crystal	symmetry	case	theory	remark	result	experiment
Cr3Te4	C2/m	-3% biaxial strain in the (010) plane	PBE	-	longest Te–X distance (X = first-shell neighbor) 2.842 Å; strain perpendicular to the (010) plane 2.405 %	-
VW₄C₅	#187	-	MACE-MPA-0 (machine-learned potential)	-	ΔEf -0.15 eV per atom	-
LaMnFeGe₂	#119	-	PET-OMat-S (machine-learned potential)	-	atomic volume 18.1 Å3/atom	-
BeZnO₂	#31	-	HSE06@PBE	-	calculated minimum vertical band gap 4.078 eV	-
PtSe	#131	-	PET-OMat-S (machine-learned potential)	-	C44 24.60 GPa; Poisson's ratio (Hill) 0.382; polycrystalline P-wave velocity 3.683 km s⁻¹; transverse sound velocity vt of the polycrystalline aggregate 1.607 km s⁻¹; Debye temperature derived from elastic moduli 192.2 K	-
α-titanium	#194	+1.6% biaxial strain in the (0001) plane	LDA	-	density of electronic states g(E) within roughly 0.2 eV on either side of the Fermi level 1.068 states/eV per atom; E_strained − E_unstrained 5.452 meV per atom; average in-plane stress (σxx + σyy)/2 (tensile > 0) 3.285 GPa	-
CuGaSeTe	#123	-	PBE	-	calculated band-gap energy 0.00 eV	CuGaSeTe (I-42d): band gap 1.4 eV (film, optical transmittance and reflectance)
ordered Cs₀.₅Rb₀.₅Cl	#123	-	HSE06	-	calculated band-gap energy 6.44 eV	-
Cd₂OSe	#166	-	PBEsol	-	density of electronic states g(E) within roughly 0.2 eV on either side of the Fermi level 0.165 states/eV per atom; Fermi velocity averaged over the Fermi surface 3.480 10⁵ m/s	-
GaS (gallium(II) sulfide)	-	ultrathin sheet, +0.75% uniaxial strain in its plane, at right angles to a shortest lattice vector	PBEsol	doubtful	average nearest-neighbour interatomic distance 2.328 Å; shortest Ga–neighbor distance in the first coordination shell 2.328 Å	-
W₂RhCo₅	#38	-	PBEsol	-	longest W–X distance (X = first-shell neighbor) 2.642 Å	-
Ni3Au2Cd3	Pmmm	+1.6% biaxial strain in the (001) plane, other dimensions held	PET-OMAD-S (machine-learned potential)	-	E_strained − E_unstrained 6.928 meV per atom; average in-plane stress (σxx + σyy)/2 (tensile > 0) 4.372 GPa	-
InAlP2	P-4m2	-	PBEsol	-	Debye temperature derived from elastic moduli 374.5 K	-
ordered Hf₀.₅Zr₀.₅S₀.₅Se₁.₅	#156	+1.5% biaxial strain in the (0001) plane	PBE+D3(BJ)	-	a-axis length 3.756 Å; cell length c 11.88 Å; D_calc 6.161 g/cm^3; average nearest-neighbour interatomic distance 2.644 Å; shortest Hf–neighbor distance in the first coordination shell 2.675 Å; longest Hf–X distance (X = first-shell neighbor) 2.675 Å	-
double perovskite strontium nickel molybdate	#87	+1% uniaxial strain along [100]	r2SCAN	-	calculated band-gap energy 1.70 eV	Sr2NiMoO6 (I4/m): band gap 2.1 eV (nanostructure, optical absorption)
zinc-blende ZnS	#216	-	rVV10	-	calculated band-gap energy 1.77 eV	band gap 3.6 eV (sphalerite)
orthorhombic PtSi	Pnma	-	revTPSS	-	density of electronic states g(E) within roughly 0.4 eV on either side of the Fermi level 0.255 states/eV per atom	-
KMoAsCl2	P-6m2	on the lattice of KTiAsCl2	LDA	-	density of electronic states g(E) within roughly 0.2 eV on either side of the Fermi level 0.278 states/eV per atom; electron spin polarization in an energy window around EF -27.17 %; largest atomic spin magnetic moment 1.093 μB	-
Sr2HfRuO6	C2/m	-1% biaxial strain in the (100) plane	PBEsol	-	net magnetization 0.20 μ_B/atom	-
HfTi3O8	Cm	-1% biaxial strain in the (100) plane	GFN1-xTB (tight binding)	-	calculated band-gap energy 1.97 eV	-
Cr₃Te₂Se	#187	-	PBE	doubtful: it includes the strain energy of another functional's geometry	ΔEf -0.09 eV per atom	-
Zr3N	R-3c	-2.25% biaxial strain in the (0001) plane	r2SCAN	-	electronic DOS g(EF) 0.801 states/eV per atom; E_strained − E_unstrained 15.66 meV per atom; average in-plane stress (σxx + σyy)/2 (tensile > 0) -6.191 GPa	-
InGaO₃	#155	+1.5% shear strain between [0001] and [1-100]	MACE-MPA-0+D3(BJ) (machine-learned potential)	-	E_strained − E_unstrained 0.555 meV per atom; σ_shear 1.040 GPa	-
PbLi2Sn	Fm-3m	+3% shear strain between [110] and [001]	MACE-MPA-0 (machine-learned potential)	-	lowest zone-center optical phonon frequency (negative if imaginary) 47.84 1/cm	-